Heusler NbCo$_{2}$Al (+0.8% biaxial strain in the (001) plane) was studied in WC, where its density of states within about 0.2 eV of the Fermi level equals 0.367 states/eV per atom, its mean Fermi velocity equals 3.008 10⁵ m/s, its spin polarisation near the Fermi level equals 50.32 % and its largest spin moment on one atom equals 0.946 μB. When unstrained NbCo2Al (Fm-3m) is measured, the ordered moment is 0.67 μB (for Co). Within HSE06, Ti7MnGe4 [C2/m] (-0.8% biaxial strain in the (001) plane) is found to have a density of states within about 0.4 eV of the Fermi level of 0.516 states/eV per atom, an energy relative to the unstrained cell of 2.317 meV/atom and a mean in-plane stress, positive in tension of -3.118 GPa. Within PBEsol, SrZnWO$_{5}$ [C2/c, no. 15] (remark: doubtful) is found to have a mean electron effective mass of 1.51 electron masses. Within HSE03, BaMgSe$_{2}$ [Cmcm, no. 63] (on the lattice of BaMgS2) is found to have a calculated smallest direct gap of 2.504 eV. Mo$_{2}$CuAl$_{9}$ [P312, no. 149] was studied in r2SCAN+SOC, where its calculated band gap equals 0.00 eV. Within HSE06, LaZrSi3 [P63/mmc] (on the lattice of LaTaSi3) is found to have a calculated band gap of 0.00 eV. Within PET-OMAD-S (machine-learned potential), Ru$_{2}$PtAl$_{3}$ [Cmmm, no. 65] (at 1.5 GPa) (remark: without LO-TO splitting) is found to have a highest zone-center phonon frequency of 354 cm⁻¹. Nb$_{2}$WZn [P4/mmm, no. 123] was studied in HSE06, where its density of states within about 0.4 eV of the Fermi level equals 0.375 states/eV per atom. MgPdNiIn [F-43m] was studied in SevenNet-l3i5 (machine-learned potential), where its formation energy equals -0.42 eV per atom. Within HSE06, ZnIn2TiO6 [R3] (-1.5% uniaxial strain along [0001]) is found to have a calculated band gap of 4.00 eV. Within HSE06+D3(BJ), CN6O [Pnma] (at 8 GPa) is found to have a volume of 10.1 Å³ per atom. In experiments on CN6O (Pnma) at ambient pressure, the volume is 13.58 Å³/atom (150 K, diffraction). Within PBEsol, HfZrO$_{4}$ [Cmmm, no. 65] (+0.5% biaxial strain in the (100) plane) (remark: without LO-TO splitting) is found to have a highest zone-center phonon frequency of 772 cm⁻¹. Sr$_{3}$Sc$_{2}$O$_{6}$ [I4/mmm, no. 139] (+2.4% biaxial strain in the (001) plane) was studied in HSE06+BSE, where its binding energy of the lowest direct exciton equals 0.729 eV and its refractive index at 589 nm with excitons equals 1.980. PbHfO$_{3}$ [P2$_{1}$/m, no. 11] was studied in HSE06, where its calculated band gap equals 3.31 eV. Experimentally, PbHfO3 (perovskite, Pbam) has a band gap of 3.4 eV (optical measurement). trigonal NaLiZnSe2 [P3m1] was studied in LDA, where its volume equals 19.8 Å³ per atom. Within RPA@r2SCAN, WPt$_{2}$Cu [Pmmm, no. 47] is found to have a formation energy of -0.19 eV per atom. CsRbAu$_{2}$F$_{8}$ [Imm2, no. 44] was studied in r2SCAN+D3(BJ)-ATM, where its static dielectric constant equals 5.5. Within LDA, Y$_{2}$S [P6$_{3}$mc, no. 186] is found to have a volume of 24.4 Å³ per atom. In3YSb2S6 [Cm] was studied in HSE06, where its calculated smallest direct gap equals 1.807 eV. Within HSE06, chalcopyrite AgInS$_{2}$ [I$\bar{4}$2d, no. 122] (+1.5% shear strain between [100] and [001]) is found to have a mean distance to the nearest neighbour of 2.500 Å, a shortest distance from Ag to its first shell of neighbours of 2.576 Å and a longest distance from Ag to its first shell of neighbours of 2.585 Å. Within HSE06, TiIrAl3 [P3m1] is found to have a calculated band gap of 0.00 eV. KRbF4 [Cmmm] was studied in r2SCAN, where its density equals 3.159 g/cm³, its mean distance to the nearest neighbour equals 2.211 Å, its mean distance from Rb to its 10 nearest neighbours equals 2.822 Å and its mean distance from K to its 10 nearest neighbours equals 2.818 Å. Within optB86b-vdW, Cu2HgSnSe2Te2 [Fmm2] is found to have a calculated band gap of 0.00 eV. CaCl$_{2}$ [P$\bar{3}$m1, no. 164] was studied in rev-vdW-DF2, where its lowest optical phonon at the zone centre (negative if imaginary) equals 162.5 cm⁻¹, its mean lattice thermal conductivity at 300 K equals 4.633 W/(m K), its lattice thermal conductivity across the c axis at 300 K equals 6.440 W/(m K) and its mean lattice thermal conductivity at 300 K with a single isotope of each element equals 4.705 W/(m K). As measured, CaCl2 (Pnnm) has a thermal conductivity of 0.04 W/(cm K).